Calculated properties

Mg2In8Sn [P4/mmm]; DFT (r2SCAN); maximum ρλ over the transport axes: 12.2 ×10⁻¹⁶ Ω m²
rhombohedral zinc monoselenide [R3m]; DFT (r2SCAN); modulus of rigidity (G): 29.8 GPa; elastic modulus: 77.5 GPa; Poisson ratio: 0.30; ρ: 5.27 g/cm3; incompressibility K: 65.0 GPa; universal anisotropy index A^U: 0.35 [lab value: ZnSe (F-43m): shear modulus 29.1 GPa, Young's modulus 70.3 GPa, bulk modulus 64.9 GPa (polycrystal, ultrasonic pulse-echo overlap); ZnSe (sphalerite, F-43m): density 5.264 g/cm³; ZnSe (zinc blende, F-43m): Poisson's ratio 0.28]
tetragonal Ta3MoMn2 [P4/mmm]; DFT (r2SCAN); volume dependence of the magnetic moment, ∂ln m/∂ln V: 11.5; incompressibility K: 242 GPa
MgAu6In [Amm2]; DFT (r2SCAN); ε_1 at 633 nm: -15; imaginary relative permittivity (2nk) at 633 nm: 6.1
Ti5FeZn4 [P4/mmm]; DFT (r2SCAN); imaginary dielectric function ε_2 (interband only) at 0.5 eV: 38; imaginary dielectric function ε_2 (interband only) at 0.75 eV: 38; imaginary dielectric function ε_2 (interband only) at 1 eV: 31; imaginary dielectric function ε_2 (interband only) at 1.25 eV: 28; imaginary dielectric function ε_2 (interband only) at 1.5 eV: 26; imaginary dielectric function ε_2 (interband only) at 2 eV: 22
orthorhombic Zr4RhC2 [Cmcm]; DFT (r2SCAN); main component V_zz of the EFG tensor at Rh: -14.8 ×10²¹ V/m²; asymmetry parameter η of the Rh EFG tensor: 0.38; main component V_zz of the EFG tensor at C: 0.26 ×10²¹ V/m²; asymmetry parameter η of the C EFG tensor: 0.48
LaCuTe2 [P21/c]; r²SCAN + SOC; SOC-induced valence-band spin splitting: 0.00 meV; valence-band spin-splitting coefficient α: 0.00 eV Å; spin splitting Δ_CB: 0.00 meV; conduction-band spin-splitting coefficient α: 0.00 eV Å
orthorhombic YMn2CP [Cmcm]; DFT (r2SCAN); main component V_zz of the EFG tensor at C: -1.87 ×10²¹ V/m²; asymmetry parameter η of the C EFG tensor: 0.09; main component V_zz of the EFG tensor at P: -0.72 ×10²¹ V/m²; asymmetry parameter η of the P EFG tensor: 0.67
orthorhombic Sr3AlP3 [Cmce]; r²SCAN+rVV10; m_h* along c: 0.85 m_0; hole effective mass along b: 1.7 m_0; hole mass along the a-axis: 4.5 m_0
rhombohedral KV(SO4)2 [R-3]; r²SCAN+U; K 3p PDOS per atom integrated over occupied states: 6.0; occupied K 3p band centre relative to the VBM: -12.05 eV; V 3d PDOS per atom integrated over occupied states: 3.0; occupied V 3d band centre relative to the VBM: -2.14 eV; S 3p PDOS per atom integrated over occupied states: 1.2; occupied S 3p band centre relative to the VBM: -7.45 eV
monoclinic Ba3PuO6 [P2_1/c]; DFT (r2SCAN); m_e* (DOS): 22 m_0; effective density of states in the conduction band at 300 K: 2.6e+21 cm^-3; ΔE to next CB (same spin): 0.00 eV; hole effective mass: 14 m_0; valence-band density-of-states effective mass: 8.9 m_0; valence-band effective DOS at 300 K: 6.7e+20 cm^-3
orthorhombic BaZr2S4 [Cmcm]; DFT (r2SCAN); maximum ρλ over the transport axes: 122 ×10⁻¹⁶ Ω m²